First-principles data

Formula  Space group  Case  experiment  Theory  Remark  Result
copper indium phosphorus selenide  -  atomically thin sheet, +2% uniaxial strain along a shortest lattice vector, other dimensions held  -  DFT-r2SCAN  -  conduction band minimum below the vacuum level 4.42 eV
wurtzite aluminium nitride  -  +3.6% uniaxial strain along [11-20], other dimensions held  -  PET-OMat-S+D3(BJ) (machine-learned potential)  -  strain energy 15.38 meV per atom; uniaxial stress (+ tensile, − compressive) 12.70 GPa
orthorhombic Pt2GeSi  Pmc21  +2% biaxial strain in the (001) plane, other dimensions held  -  revTPSS  -  electronic density of states near the Fermi level (within about 0.2 eV) 0.251 states/eV per atom
wurtzite HgTe  P63mc  on the lattice of CdTe  unstrained HgTe (F-43m): shear modulus = 14.7 GPa, Young's modulus = 39.4 GPa (290 K, Hill average from single-crystal stiffnesses)  DFT-PBEsol  doubtful  shear modulus (VRH average) 12.62 GPa; Hill-averaged Young's modulus 34.58 GPa; single-crystal elastic constant C11 61.49 GPa; single-crystal elastic constant C12 40.13 GPa; single-crystal elastic constant C13 29.68 GPa; single-crystal elastic constant C33 75.38 GPa
monoclinic AlPS2Te2  C2  -  -  PBE+D3(BJ)  -  shortest bond length from Te to its first coordination sphere 2.469 Å; longest Te–neighbour distance in the first coordination sphere 2.608 Å
trigonal AlGaNAs  P3m1  -1% biaxial strain in the (0001) plane  -  PET-MAD-S 1.6 (machine-learned potential)  -  volume 16.3 A^3/atom
trigonal Pb6SeS2Te3  P31m  -  -  DFT-HSE06  -  theoretical energy gap 1.45 eV
YAlO3  Imma  +0.75% uniaxial strain along [001]  -  DFT-PBEsol  -  harmonic average of the effective mass of holes over crystal directions 0.972 m₀; strain energy 0.596 meV per atom; uniaxial stress (+ tensile, − compressive) 2.751 GPa